When Hf$_{3}$Co$_{2}$V$_{2}$Si$_{5}$ in Pmm2 is calculated with SevenNet-0 (machine-learned potential), the lowest optical phonon frequency at Γ (imaginary shown as negative) is -101.2 1/cm.
When Ti$_{4}$O$_{5}$ in I4/m is calculated with WC, the DOS near E$_{F}$ (about ±0.2 eV) is 0.439 states/eV per atom.
We ran DFT-r2SCAN on TiSiC$_{2}$ in P6$_{3}$mc (uniaxial strain ∥ [11-20]: -0.75%) and found that its a-axis lattice constant is 3.182 Å, its cell length c is 10.69 Å, its D$_{calc}$ is 3.558 g/cm³, its mean nearest-neighbor separation is 1.928 Å, its shortest Ti nearest-neighbour distance is 1.995 Å and its distance from Ti to its farthest first-shell neighbor is 2.080 Å.
When PtCoSi4 in R-3m is calculated with AM05 (remark: doubtful: it includes the strain energy of another functional's geometry), the formation energy from the elements is -0.56 eV atom⁻¹.
When Sb$_{2}$RuFeO$_{6}$ in Cm (uniaxial ε_[100] = -4.5%, ε$_{⊥}$ = 0) is calculated with DFT-PBEsol, the DOS near E$_{F}$ (about ±0.2 eV) is 0.668 states/eV per atom, the spin polarization around the Fermi energy is -35.31 % and the largest local magnetic moment (spin contribution) is 3.366 Bohr magnetons.
We ran WC on TaIr$_{2}$ in Fd-3m (remark: doubtful: it includes the strain energy of another functional's geometry) and found that its formation energy from the elements is -0.21 eV atom⁻¹.
When La$_{4}$GeAsTe$_{2}$ in P2/m ((010) plane strained biaxially by -1%) is calculated with DFT-r2SCAN, the DOS near E$_{F}$ (about ±0.2 eV) is 0.321 states/eV per atom, the strain energy per atom is 2.363 meV per atom and the ⟨σ$_{∥}$⟩ (tension positive) is -1.196 GPa.
When MnIr$_{2}$Al$_{3}$ in P4/mmm ((110) plane strained biaxially by -1.2%) is calculated with PBEsol+DMFT, the largest long-lived d-shell local moment in the paramagnetic state is 1.566 Bohr magnetons, the largest unscreened (instantaneous) d-shell local moment is 2.328 Bohr magnetons and the quasiparticle mass renormalisation is 2.858.
When C14H10 in P21 (at 3 GPa) is calculated with rVV10 (remark: doubtful: the cell isn't fully relaxed; without LO-TO splitting), the highest Γ-point phonon frequency is 3167 1/cm. Measurements on C14H10 (P21) at ambient pressure find a highest zone-centre phonon of 3088 cm⁻¹ (295 K, Raman scattering).
We ran vdW-DF2 on PbPd$_{6}$Bi in Amm2 and found that its DOS near E$_{F}$ (about ±0.4 eV) is 0.450 states/eV per atom.
We ran HSE06+D3 on ordered Ga$_{0.5}$Al$_{0.5}$Te$_{0.375}$Se$_{0.125}$S$_{0.5}$ in P3m1 and found that its volume is 25.9 Å^3/atom.
We ran r2SCAN+D3(BJ) on Sc4SeSTe4 in Pm and found that its direction-averaged hole mass m$_{h}$ (harmonic mean) is 0.279 m0.
We ran DFT-r2SCAN on ordered Sn$_{0.5}$Ge$_{0.5}$ in P6$_{3}$mc and found that its DOS near E$_{F}$ (about ±0.2 eV) is 0.019 states/eV per atom.
We ran DFT-r2SCAN on Li$_{4}$Cu$_{3}$ in I4/mmm and found that its lowest optical phonon frequency at Γ (imaginary shown as negative) is 29.30 1/cm.
We ran DFT-PBEsol on BaSrAgAs in F-43m and found that its compression modulus is 39 GPa.
When Na$_{2}$WF$_{6}$ in Immm is calculated with r2SCAN-L, the formation energy from the elements is -2.60 eV atom⁻¹.